Simulation summary

Formula	Space group	Case	Theory	Remark	Result	lab value
Ba2 Mo1 O5	Pna2_1	-	r2SCAN meta-GGA	-	static dielectric constant 22	-
Cr1 Mn1 N2	P4/mmm	-	r2SCAN, Reuss's bound at 300 K	-	Reuss bulk modulus at 300 K by r2SCAN 238.7 GPa	-
Ti4MoN4	I4/m	spin-orbit: if heavy	phonons alone in r2SCAN, at 300 K	-	phonon-limited resistivity at 300 K in r2SCAN, with any correction for spin-orbit coupling 31.77 μΩ cm; mean free path of electrons at 300 K in r2SCAN, with any correction for spin-orbit coupling 5.9 nm	-
ordered Ga0.2Al0.8As	P3m1	temperature: 300, grain: 1000	r2SCAN+rVV10	-	lattice thermal conductivity along c at 300 K by the Boltzmann equation in r2SCAN 29.22 W/(m K)	-
Ca1 La4 N4	I4/m	-	r2SCAN meta-GGA	-	shear modulus 49 GPa; Young's modulus 123 GPa	-
F1 Si1 Y1	Cmcm	-	vdW-DF-cx	-	volume 16 Å³/atom	-
Mg13Cr3S16	Im-3	-	r2SCAN meta-GGA	-	largest atomic moment 3.52 μB; magnetisation 0.25 T; lead of parallel spins over the best other order 45 meV per magnetic atom	-
OF2	Aea2	(100) surface	r2SCAN+rVV10	-	ionization energy 7.9 eV	-
Ca3 La1 Si4	Pmm2	-	r2SCAN, with independent particles	-	film's extinction coefficient k at 365 nm 2.42; film's refractive index n at 365 nm 2.95	-
Ni14BeGe5	P4/nmm	-	r2SCAN meta-GGA	-	net magnetic moment 0.0 μB/atom	-
ordered W0.5Mo0.5S2	P-6m2	carriers: holes	PBEsol, with HSE06's band energies	-	hole mobility from full matrix elements, along the best axis 590 cm²/(V s); hole mobility in the basal plane, where the crystal is tetragonal, trigonal or hexagonal 590 cm²/(V s); hole mobility along c, where the crystal is tetragonal, trigonal or hexagonal 280 cm²/(V s); weighted hole mobility, the mobility times the density-of-states mass to the power 3/2 270 cm²/(V s); momentum relaxation time of holes 190 fs; size of the Seebeck coefficient with 10¹⁸ holes per cm³, by that model 390 μV/K	-
In1 Li1 S1 Se1	R3m	bands: hse06, direction: fastest, kelvin: 300, field: 100, length: 50	ensemble Monte Carlo (on r2SCAN's valleys corrected by HSE06)	-	mean velocity of electrons over their first 50 nm at 100 kV/cm 0.64 10⁷ cm/s; electron mobility along the field by Monte Carlo 86 cm²/(V s)	-
SmIn2Ga3O9	P63cm	-	r2SCAN meta-GGA	4f levels left out	calculated band gap 2.5 eV	-
scandium sesquisulfide	C2/m	temperature: 300	r2SCAN meta-GGA	-	lattice thermal conductivity along c at 300 K by the Boltzmann equation in r2SCAN 4.30 W/(m K)	-
divanadium carbide	Pnma	-	r2SCAN meta-GGA	-	density 5.85 g/cm³; energy above competing phases -63 meV/atom; cohesive energy 6.22 eV/atom; states at Fermi level 0.27 per eV per atom	V2C (hexagonal, P63/mmc): density = 5.75 g/cm³ (theoretical (fully dense))
tin(II) selenide(001) surface	P4_12_12	-	r2SCAN+rVV10	-	ionization energy 4.6 eV	SnSe (orthorhombic (GeS-type, Pnma)): ionisation energy = 4.92 eV ((100) face, XPS secondary cut-off)
Sc2RhN	I4mm	-	r2SCAN meta-GGA	-	calculated band gap 0.0 eV	-
Ga1 Pt1(10-10) surface	P6_3/mmc	-	r2SCAN meta-GGA	-	surface energy 1.1 J/m2	-
Li4 O8 Sc1 Ti3	P-4m2	-	r2SCAN meta-GGA	-	width of the clear window above the lowest plasmon 2.47 eV; width of the hyperbolic range of photon energy 0.67 eV; chroma C* 30; lightness L* 51; redness a* 28; yellowness b* 11	-
Al1 As3 Au1 Cd1 Li3	C222_1	wavelength: 780, thickness: 2500, diameter: 30, bias: 5, gap: HSE06, bands: semilocal	AMSET (on r2SCAN's bands)	-	mobility of electrons in the photodiode 1128.5 cm²/(V s); mobility of holes in the photodiode 87.5 cm²/(V s)	-
NaCdSb	Pbca	-	G₀W₀@r2SCAN (with r2SCAN's spin-orbit coupling added)	-	calculated least direct gap by G0W0 with spin-orbit coupling 0.20 eV; calculated excess of the least direct gap over the band gap by G0W0 with spin-orbit coupling 0.00 eV	-
Cu4 Mg1 Sn1	F-43m	-	a learned potential, Reuss's bound at 300 K, on a structure that the potential relaxed and DFT didn't	-	Reuss bulk modulus at 300 K by a learned potential 101.3 GPa	-
RbTlCdTe3	Cc	-	r2SCAN+rVV10	-	bulk modulus 21 GPa	-
ordered BeSe0.5S0.5	I-42d	temperature: 300	r2SCAN meta-GGA	-	lattice thermal conductivity in its best direction at 300 K by the Boltzmann equation in r2SCAN 60.96 W/(m K); mean lattice thermal conductivity with one isotope of each element at 300 K by the Boltzmann equation in r2SCAN 66.53 W/(m K); share of the heat-carrying phonons' scattering that is by four-phonon collisions at 300 K by the Boltzmann equation in r2SCAN 3.5 %; free path beyond which half of the heat is carried at 300 K by the Boltzmann equation in r2SCAN 305.6 nm; lattice thermal conductivity along a at 300 K by the Boltzmann equation in r2SCAN 52.37 W/(m K); lattice thermal conductivity along b at 300 K by the Boltzmann equation in r2SCAN 52.37 W/(m K)	-
Cu1 Hf1 S3 Tl1(100) surface	P2_1/m	-	r2SCAN meta-GGA	-	ionization energy 4.1 eV	-
γ′-Fe3PdN(111) surface	-	-	r2SCAN meta-GGA	-	surface energy 2.0 J/m2	-
Cd2 Hg1	P6_3/mmc	-	r2SCAN+rVV10	-	density 10.60 g/cm³; energy above competing phases 36 meV/atom; cohesive energy 1.11 eV/atom; states at Fermi level 0.31 per eV per atom	-
Ga1 N3 Ra3	Cmcm	-	r2SCAN meta-GGA	-	formation energy -0.4 eV/atom	-
Ni1 O4 Pd3	Pmna	temperature: 300	r2SCAN+U	-	share of the heat-carrying phonons' scattering that is by four-phonon collisions at 300 K by the Boltzmann equation in r2SCAN+U 14.0 %; free path beyond which half of the heat is carried at 300 K by the Boltzmann equation in r2SCAN+U 127.8 nm; rise in the lattice thermal conductivity in r2SCAN+U at 300 K with one isotope of each element 7.8 %	-
Cu2Pd3O5	P42/m	temperature: 300	r2SCAN+U	without scattering by spins	lattice thermal conductivity in its best direction at 300 K by the Boltzmann equation in r2SCAN+U 48.62 W/(m K); mean lattice thermal conductivity with one isotope of each element at 300 K by the Boltzmann equation in r2SCAN+U 50.66 W/(m K); lattice thermal conductivity along a at 300 K by the Boltzmann equation in r2SCAN+U 48.62 W/(m K); lattice thermal conductivity along b at 300 K by the Boltzmann equation in r2SCAN+U 48.62 W/(m K); lattice thermal conductivity along c at 300 K by the Boltzmann equation in r2SCAN+U 46.33 W/(m K)	-
Ag1 Al2 Li1 Te4(102) surface	I-4	-	r2SCAN+rVV10	-	surface energy 0.5 J/m2	-
Ca3 Nb2 O12 Ta4	Pmm2	-	r2SCAN meta-GGA	-	net magnetic moment 0.0 μB/atom	-